Cu2ZnSiS4 (Pmn21), Pb substituting for Cu, 1 in 8 / DFT-HSE06 (remark: doubtful: the cell isn't fully relaxed) / calculated maximum bandgap in the neighbourhood of the Fermi energy: 1.561 eV / calculated E<sub>gap</sub> (HOMO-LUMO): 0.438 eV / total spin magnetic moment of the cell: 1 μ_B / max. atomic spin moment m<sub>s</sub>: 0.203 μ_B; vs observed: undoped Cu2ZnSiS4 (orthorhombic wurtz-stannite, Pmn21): optical gap = 3.25 eV (optical band edge)
delafossite cuprous aluminate (R-3m, #166), substitutional cobalt on the aluminum site, substitution level 1/16 / DFT-r2SCAN / lattice constant a: 2.844 Å / c-axis lattice parameter: 16.94 Å / average nearest-neighbor distance at the 6-coordinate dopant site: 1.922 Å / change in cell volume per atom: -0.103 %
delafossite copper gallium oxide (R-3m, #166), substitutional phosphorus on the copper site, 14.3% P doping / DFT-HSE06 / calculated maximum bandgap in the neighbourhood of the Fermi energy: 0.886 eV / calculated E<sub>gap</sub> (HOMO-LUMO): 0.886 eV / total spin magnetic moment of the cell: 2 μ_B / max. atomic spin moment m<sub>s</sub>: 0.475 μ_B; vs observed: undoped CuGaO2 (R-3m): band gap = 2.55 eV (powder, optical absorption)
As<sub>5</sub>Te<sub>7</sub>I (P1, #1), neutral arsenic-site vacancy (site 4 of 5), 26-atom cell, chemical potentials of the pure elements / PBEsol+D3(BJ) (remark: doubtful: it includes the strain energy of another functional's geometry) / E<sub>form</sub>: 2.19 eV
ordered Cd<sub>0.75</sub>Hg<sub>0.25</sub>Se<sub>0.75</sub>S<sub>0.25</sub> (Amm2, #38) / PET-OMat-S (machine-learned potential) / volume: 29.2 Å³ per atom
CoCuSn<sub>2</sub> (P-6m2, #187), neutral tin-site vacancy (next to 6 Co), 32-atom supercell / DFT-PBEsol / DOS within ~0.4 eV of E<sub>F</sub>: 0.743 states/eV per atom
CaSc<sub>4</sub>Zn<sub>5</sub> (P4/mmm, #123), (101) facet, 6.6 Å thick / DFT-HSE06 / DOS within ~0.2 eV of E<sub>F</sub>: 0.635 states/eV per atom
TaWCr<sub>2</sub> (Fm-3m, #225) / DFT-PBEsol (remark: without LO-TO splitting) / highest phonon wavenumber at q = 0 (without LO–TO splitting): 290 cm^-1
UMnO<sub>4</sub> (Imma, #74), neutral uranium-site vacancy, 24-atom cell, chemical potentials of the pure elements / DFT-r2SCAN / E<sub>form</sub>: 12.92 eV
HfAu<sub>5</sub> (C2/m, #12), (110) facet, 14.4 Å thick / DFT (LDA) / work function φ: 5.11 eV
Nb<sub>2</sub>AlSb<sub>3</sub> (P-4m2, #115), neutral antimony self-interstitial, 24-atom cell, chemical potentials of the pure elements / DFT-r2SCAN / E<sub>form</sub>: 6.27 eV
Ba<sub>2</sub>Cu<sub>3</sub>O<sub>5</sub> (Immm, #71) / DFT-r2SCAN / calculated VBM–CBM gap: 0.00 eV